{"formula": "Mg2AlNbO6", "sg": "Fm-3m, no. 225", "xc": "HSE06", "formation energy from the elements [eV atom⁻¹]": -2.5}
{"formula": "CuPtCd4", "sg": "P4/mmm, no. 123", "xc": "r2SCAN", "remark": "doubtful", "ΔH_mix relative to PtCd2 (Fm-3m) and CuCd2 (Fm-3m) [meV per atom]": 6.539}
{"formula": "Cs3RbAu2HCl", "sg": "Pm, no. 6", "xc": "MS2", "remark": "doubtful: it includes the strain energy of another functional's geometry", "ΔH_mix relative to Cs4Au2HCl (P2/m) and Rb4Au2HCl (P2/m) [meV per atom]": 4.680}
{"formula": "Ba2MgAu", "sg": "P4/mmm, no. 123", "xc": "r2SCAN", "ρ_calc [g/cm3]": 5.640, "mean nearest-neighbour distance [angstrom]": 3.538, "a-axis length [angstrom]": 4.049, "c lattice constant [angstrom]": 8.906, "mean distance d_avg of the 12 nearest atoms from the Mg site [angstrom]": 3.903}
{"formula": "sphalerite (zinc sulfide)", "case": "+2% uniaxial deformation along [001]", "xc": "r²SCAN+D4", "lowest q = 0 optical phonon frequency ν_opt (minus sign if imaginary) [cm^-1]": 274.7, "average high-frequency dielectric constant": 5.436, "polarization-averaged long-wavelength refractive index": 2.331, "birefringence Δn (n_e − n_o)": 0.022, "experimental value": "unstrained ZnS (wurtzite, P63mc): size of the birefringence = 0.004 (single crystal, at 1400 nm); unstrained ZnS (zincblende, F-43m): electronic permittivity = 5.14, refractive index = 2.4 (300 K)"}
{"formula": "InGa4AlSb6", "sg": "P3m1, no. 156", "case": "-3% uniaxial deformation along [11-20]", "xc": "PBEsol", "remark": "without LO-TO splitting", "ω_max(Γ) [cm^-1]": 321}
{"formula": "Rb2Na2HfTe4", "sg": "C222, no. 21", "xc": "LDA", "mean atomic volume [Å3/atom]": 38}
{"formula": "As3GaN4", "sg": "P-4m2, no. 115", "xc": "LAK", "calculated bandgap energy [eV]": 0.0}
{"formula": "ordered Be2Zr0.5Ti0.5", "sg": "Immm, no. 71", "case": "(001)-plane biaxial strain: -1%", "xc": "r2SCAN", "longest Ti–X distance (X = first-shell neighbor) [angstrom]": 3.036, "(001) out-of-plane strain [%]": 0.464}
{"formula": "Hf2Ta2CN3", "sg": "P3m1, no. 156", "xc": "r2SCAN", "mean atomic volume [Å3/atom]": 11}
{"formula": "Y10PN", "sg": "P2/m, no. 10", "xc": "r2SCAN", "a-axis length [angstrom]": 6.409, "b-axis length [angstrom]": 3.642, "c lattice constant [angstrom]": 15.21, "ρ_calc [g/cm3]": 4.417, "mean nearest-neighbour distance [angstrom]": 3.043, "conventional unit-cell parameter β [deg]": 98.55}
{"formula": "GaN (gallium nitride)", "sg": "R3m, no. 160", "case": "(0001)-plane biaxial strain: +1.6%", "xc": "GFN1-xTB (tight binding)", "mean atomic volume [Å3/atom]": 13, "experimental value": "unstrained GaN (P63mc): volume = 11.52 Å³/atom (diffraction)"}